According to r2SCAN meta-GGA, Ag2Al3Ti (Pm) has a resistivity at 300 K of 16.2 μΩ cm.

At the r2SCAN meta-GGA level, TiP-type zirconium monoarsenide (P6_3/mmc) (+5.4% shear, axes [11-20] and [0001]) shows a resistivity at 300 K of 40.4 μΩ cm. When unstrained ZrAs (P63/mmc) is measured, the resistivity is 393 μΩ cm (powder, 300 K, four-lead).

According to GGA-PBEsol, Au5Y (P4/mmm) has a resistivity at 300 K of 12.7 μΩ cm.

At the r2SCAN meta-GGA level, AsNbSi (P4/nmm) (-3% (110) biaxial strain) shows a resistivity at 300 K of 32.0 μΩ cm. When unstrained AsNbSi (P4/nmm) is measured, the resistivity is 410 μΩ cm (300 K).

According to r2SCAN meta-GGA, Ti4WIr3 (I4/mmm) has a resistivity at 300 K of 32.3 μΩ cm.

At the GGA-PBEsol level, BaCd2 (Fd-3m) shows a resistivity at 300 K of 93.1 μΩ cm.

According to GGA-PBEsol, C2InSiV4 (P-6m2) has a resistivity at 300 K of 26.1 μΩ cm.

At the r2SCAN meta-GGA level, GaGeSrZn2 (Imm2) shows a resistivity at 300 K of 18.3 μΩ cm.

According to GGA-PBEsol, AlCoCuHf (Pmm2) (remark: doubtful) has a resistivity at 300 K of 29.3 μΩ cm.

At the r2SCAN meta-GGA level, Ta3V3CN2 (P3m1) shows a resistivity at 300 K of 29.4 μΩ cm.

At the r2SCAN meta-GGA level, Zr2Ta2Pt (I4/mmm) shows a resistivity at 300 K of 29.4 μΩ cm.

At the GGA-PBEsol level, GePtTi (P6_3mc) shows a resistivity at 300 K of 58.0 μΩ cm. Experiment gives GePtTi (Pnma) a resistivity of 1085 μΩ cm (polycrystal, 300 K, four-probe).

According to GGA-PBEsol, AgCa2Cd (Fm-3m) has a resistivity at 300 K of 12.5 μΩ cm.

According to GGA-PBEsol, Al4CuIr2Ni (Cmmm) has a resistivity at 300 K of 9.8 μΩ cm.

According to r2SCAN meta-GGA, La4CSeS2 (P2/m) has a resistivity at 300 K of 64.3 μΩ cm.

At the r2SCAN meta-GGA level, Al4PdSi (I4_1/amd) shows a resistivity at 300 K of 23.6 μΩ cm.

According to GGA-PBEsol, CaNi2SiAs (I4mm) has a resistivity at 300 K of 25.2 μΩ cm.

At the GGA-PBEsol level, Al3GeSr2 (R-3m) (at the lattice parameters of Sr2Al3Sn) shows a resistivity at 300 K of 33.6 μΩ cm.

At the r2SCAN meta-GGA level, GaY5 (P4/mmm) shows a resistivity at 300 K of 113.6 μΩ cm.

At the GGA-PBEsol level, Al2MoNi (Fm-3m) (+2% (001) biaxial strain) shows a resistivity at 300 K of 50.9 μΩ cm.

According to r2SCAN meta-GGA, Pt3Zn5 (Cmmm) has a resistivity at 300 K of 10.6 μΩ cm.

At the GGA-PBEsol level, BNiW (Cmcm) (at the lattice parameters of TaNiB) shows a resistivity at 300 K of 18.9 μΩ cm.

According to r2SCAN meta-GGA, AlPd5 (P4/mmm) has a resistivity at 300 K of 10.9 μΩ cm.

At the GGA-PBEsol level, AgAl2SrZn (Imm2) shows a resistivity at 300 K of 18.8 μΩ cm.

According to GGA-PBEsol, Mg2In (I4/mmm) has a resistivity at 300 K of 5.1 μΩ cm.

According to GGA-PBEsol, TiHfV2N4 (P3m1) has a resistivity at 300 K of 61.3 μΩ cm.

According to r2SCAN meta-GGA, MgRhRuTi (F-43m) (at the lattice parameters of TiRuRhIn) has a resistivity at 300 K of 13.3 μΩ cm.

According to r2SCAN meta-GGA, TiNb2Mo5 (I4/mmm) has a resistivity at 300 K of 6.5 μΩ cm.

According to r2SCAN meta-GGA, Zr4CN3 (Amm2) (on the lattice of Nb4CN3) has a resistivity at 300 K of 42.2 μΩ cm.

At the GGA-PBEsol level, CuGa3Y2 (Cm) shows a resistivity at 300 K of 59.3 μΩ cm.

At the GGA-PBEsol level, silver(II) oxide (P4_2/mmc) shows a resistivity at 300 K of 77.7 μΩ cm.

According to r2SCAN meta-GGA, Ti2ZrMoN4 (P-6m2) (remark: doubtful) has a resistivity at 300 K of 158.9 μΩ cm.